DFT results

B2 CoHf (#221) by PET-OMat-S (machine-learned potential) (remark: not the ground state) => ΔEf -0.40 eV/atom [measured: formation enthalpy -85.7 kJ/mol (by direct synthesis calorimetry)]
ZrNbGeSi (R3m) by PET-OMat-S (machine-learned potential) => bulk modulus B0 126 GPa
tetragonal nickel selenide (#131), -3% uniaxial deformation along [001] by LDA (remark: doubtful: the average over energy may be far from the value at the Fermi level itself, and can even change the other way) => N(E) within ~0.2 eV of EF 0.469 states/eV per atom
trigonal ordered Hf0.5Ti0.5S2 (#164), biaxial ε∥ = -2%, (0001) plane by rev-vdW-DF2 => average volume per atom 19.8 A^3/atom
orthorhombic ordered Zr0.5Ti0.5H (#47) by PBEsol (remark: without LO-TO splitting) => highest phonon wavenumber at q = 0 (without LO–TO splitting) 1403 cm-1
monoclinic GeSi11 (#8) by HSE06@PBE => calculated bandgap energy 1.15 eV
tetragonal ordered ZnS0.8Te0.2 (#119) by Stillinger-Weber (force field) => average volume per atom 21.7 A^3/atom
MgCd2Zn3O6 (C222), -1% biaxial strain in the (010) plane by PBEsol+D3 => reciprocal of the direction-averaged inverse hole effective mass 0.353 m0
BaPbSn2O6 (Amm2), +1.6% biaxial strain in the (001) plane, other dimensions held by rev-vdW-DF2 => calculated Eg (direct) 1.164 eV
orthorhombic ordered Sn0.5625Si0.4375 (#35), biaxial ε∥ = +1.6%, (001) plane by PBEsol (remark: doubtful: the gap is so narrow that the bands may be crossed or inverted) => calculated bandgap energy 0.03 eV
Sr2ZrSnO6 (P4/m) by PBEsol => calculated bandgap energy 3.30 eV
rhombohedral ordered Si0.5Ge0.5 (#166) by rev-vdW-DF2 => average volume per atom 22.0 A^3/atom